Within r2SCAN+rVV10, AgReO₄ (space group I4₁/a, No. 88) is found to have a B0 of 57 GPa. When AgReO4 (I41/a) is measured, the bulk modulus is 31 GPa.
Within r2SCAN, LaGaAl (space group P6̄m2, No. 187) is found to have an enthalpy of formation of -0.69 eV per atom.
Ba₂Cu₅O₆Br₂ (space group Imm2, No. 44) was studied in r2SCAN+rVV10, where its theoretical density equals 4.83 g/cm^3, its E_hull (compound itself excluded from the hull) equals 91 meV atom⁻¹ and its atomisation energy per atom equals 4.37 eV per atom.
Within r2SCAN+rVV10, BiAc₄O₄Br (space group Cmmm, No. 65) is found to have a cell volume per atom of 24.4 A^3/atom.
Within PBE, V5W7Os4 (space group P2) is found to have a theoretical density of 16.00 g/cm^3, an E_hull (compound itself excluded from the hull) of 6 meV atom⁻¹, an atomisation energy per atom of 7.61 eV per atom and a Fermi-level density of states of 0.82 per eV per atom.
NbCo₇ (space group Fm3̄m, No. 225) was studied in r2SCAN, where its cell volume per atom equals 11.5 A^3/atom.
Within r2SCAN, CoPd (space group R-3m) is found to have a theoretical density of 10.48 g/cm^3, an E_hull (compound itself excluded from the hull) of 128 meV atom⁻¹, an atomisation energy per atom of 4.30 eV per atom and a Fermi-level density of states of 1.07 per eV per atom.
LaPaS₄ (space group R3̄m, No. 166) was studied in r2SCAN, where its B0 equals 85 GPa.
ZrO₂ (space group P4₂/nmc, No. 137) was studied in r2SCAN, where its theoretical density equals 6.04 g/cm^3, its E_hull (compound itself excluded from the hull) equals 27 meV atom⁻¹ and its atomisation energy per atom equals 7.51 eV per atom. In experiments on it, the density is 6.1 g/cm³ (tetragonal). In experiments on ZrO2 (phase not stated), the cohesive energy is 7.6 eV per atom.
Within r2SCAN, Cs₂PtHg (space group P3̄m1, No. 164) is found to have a magnetic moment per atom of 0.00 Bohr magnetons per atom.
Within r2SCAN+rVV10, NaNbV₂O₈ (space group C2/m, No. 12) is found to have a cell volume per atom of 13.8 A^3/atom.
CsLu(SO₄)₂ (space group P3̄m1, No. 164) was studied in r2SCAN, where its enthalpy of formation equals -2.24 eV per atom.
Cs₂ZnClF₃ (space group Pnma, No. 62) was studied in r2SCAN, where its cell volume per atom equals 24.7 A^3/atom.
Within r2SCAN+rVV10, Mg₂ScAlTe₅ (space group P3m1, No. 156) is found to have a theoretical density of 4.57 g/cm^3 and an atomisation energy per atom of 3.60 eV per atom.
Within r2SCAN, Sc₄Ir₇As₆ (space group Im3̄m, No. 229) is found to have a magnetic moment per atom of 0.00 Bohr magnetons per atom.
ReCoP (space group Pnma) was studied in r2SCAN+rVV10, where its cell volume per atom equals 11.6 A^3/atom.
Within HSE06, PtInI₇ (space group P1̄, No. 2) is found to have a theoretical E_gap of 1.51 eV.
Within HSE06, full-Heusler Fe₂TaAl (space group Fm3̄m, No. 225) is found to have a theoretical E_gap of 1.79 eV.
Within r2SCAN, Sr₂ScOsO₆ (space group I4/m, No. 87) is found to have a max. atomic moment of 1.22 μB, a magnetization of 0.00 T and a ferromagnetic stabilization energy relative to the lowest competing magnetic order of -161 meV per magnetic atom. Experimentally, Sr2ScOsO6 (P21/c) has an ordered moment of 1.6 μB (powder, for Os, neutron diffraction).
Within HSE06, NaHfReH₆ (space group F4̄3m, No. 216) is found to have a theoretical E_gap of 3.27 eV.
Mn8CoGa (space group Pc) was studied in r2SCAN, where its magnetic moment per atom equals 0.00 Bohr magnetons per atom.
tetragonal KN₃ was studied in PBEsol, where its theoretical density equals 2.08 g/cm^3. In experiments on it, the density is 2.04 g/cm³ (293 K).
π-Mg₃FeAl₉Si₅ was studied in r2SCAN, where its cell volume per atom equals 16.4 A^3/atom. As measured, Mg3FeAl9Si5 (P-62m) has a volume of 16.80 Å³/atom (diffraction).
CsAuCl2 (space group Pa-3) was studied in HSE06, where its theoretical E_gap equals 5.02 eV.
Ba₂BiFeO₆ (space group R3̄m, No. 166) was studied in r2SCAN+U, where its magnetic moment per atom equals 0.00 Bohr magnetons per atom.
Lu3YTeSe5 (space group P1) was studied in HSE06, where its theoretical E_gap equals 1.70 eV.
Mn₂P (space group Cmcm, No. 63) was studied in r2SCAN, where its cell volume per atom equals 12.8 A^3/atom. When Mn2P (P-62m) is measured, the volume is 12.26 Å³/atom (diffraction).
Within r2SCAN, CdNi₃S₄ (space group Pm3̄n, No. 223) is found to have a theoretical density of 5.41 g/cm^3, an E_hull (compound itself excluded from the hull) of 224 meV atom⁻¹, an atomisation energy per atom of 3.68 eV per atom and a Fermi-level density of states of 0.18 per eV per atom.
α-TeO₂ (space group P4₁2₁2, No. 92) was studied in diffusion Monte Carlo on cohesion (with LDA's fixed nodes), where its DMC cohesive energy equals 3.50 eV per atom. Experiment gives it a cohesive energy of 3.57 eV per atom (heats of formation).
K₃NbTe₂S₂ (space group Fmm2, No. 42) was studied in r2SCAN+rVV10, where its enthalpy of formation equals -1.19 eV per atom.
Within r2SCAN, SrMgSnS₄ (space group I4̄, No. 82) is found to have a theoretical density of 3.28 g/cm^3, an E_hull (compound itself excluded from the hull) of 43 meV atom⁻¹ and an atomisation energy per atom of 4.02 eV per atom.
Ti2Nb3S2 (space group I4/mmm) was studied in r2SCAN, where its magnetic moment per atom equals 0.00 Bohr magnetons per atom.